First-principles data

GGA-PBEsol gives orthorhombic GdScO₃ a lattice constant a of 5.716 Å, a lattice constant b of 7.900 Å and a lattice constant c of 5.446 Å. Measurements on it find a = 5.481, c = 7.929 Å (orthorhombic perovskite, Pbnm setting, on the paper's own axes).
r2SCAN meta-GGA gives the (100) surface plane of Ti₈Si in I4/mmm (slab thickness = 12.9 Å) a mean distance to the nearest neighbour of 2.702 Å, a distance between the film's outermost nuclei of 11.41 Å and a shortest distance between two atoms of 2.315 Å.
r2SCAN meta-GGA predicts that neutral antimony on the arsenic site (site 3 of 3) in Al₆As₅Sb in R3 (48-atom simulation cell, with respect to the elemental phases) has a formation energy of 1.0 eV.
r²SCAN+rVV10 predicts that the (110) surface plane of Co₂ZnAl₃ in P4/mmm (slab thickness = 6.1 Å) has a surface energy of 1.8 J/m².
GGA-PBEsol gives MgZr3Pt2PdIn2 in Amm2 a volume of 19 Å³ per atom.
HSE06 hybrid DFT predicts that NaLaSe2 in R-3m has a formation energy of -2.0 eV per atom.
HSE06 hybrid DFT gives the (10-10) surface plane of VMoF₆ in R-3 (slab thickness = 7.4 Å) an ionization energy of 7.6 eV.
r2SCAN meta-GGA gives a neutral platinum vacancy in TiPtAu in I4mm (27-atom simulation cell, with respect to the elemental phases) a formation energy of 1.9 eV.
GGA-PBEsol gives a neutral cobalt vacancy in Hf₂Co₂Pt₂ZnAl in P-4m2 (32-atom simulation cell, with respect to the elemental phases) a formation energy of -0.1 eV.
SevenNet-l3i5 (machine-learned potential) predicts that the (010) surface plane of CsLiCdO₂ in P-1 (slab thickness = 5.6 Å) has a surface energy of 0.4 J/m².
r2SCAN meta-GGA predicts that the (100) surface plane of ScVSb in Pnma (slab thickness = 10.7 Å) (remark: doubtful) has a mean distance to the nearest neighbour of 2.733 Å, a distance between the film's outermost nuclei of 9.559 Å and a shortest distance between two atoms of 2.612 Å.
r2SCAN meta-GGA predicts that a selenium atom occupying a phosphorus lattice site in Cd₂Si₂PAs₃ in C2 (substitution level 1/4) has a lattice constant a of 12.49 Å, a lattice constant b of 5.859 Å, a lattice constant c of 5.897 Å, a mean distance from the doped site to its 4 nearest neighbours of 2.602 Å and a change in volume per atom of 1.607 %.
HSE12s predicts that the (10-10) surface of Rh2NiZn3 in P-3m1 (10.8 Å film) has a density of states within about 0.2 eV of the Fermi level of 0.445 states/eV per atom.
LDA+U gives TiVO₄ in I4₁md a largest spin moment on one atom of 0.999 μB.
r2SCAN meta-GGA predicts that neutral copper in an interstitial position in K₃InCl₆ in R-3 (30-atom simulation cell, with respect to the elemental phases) has a formation energy of 1.9 eV.
r²SCAN+SOC predicts that the (100) surface plane of Y₂ScRh₃ in Cmmm (slab thickness = 9.4 Å) (remark: doubtful: it includes the strain energy of another functional's geometry) has a surface energy of 1.5 J/m².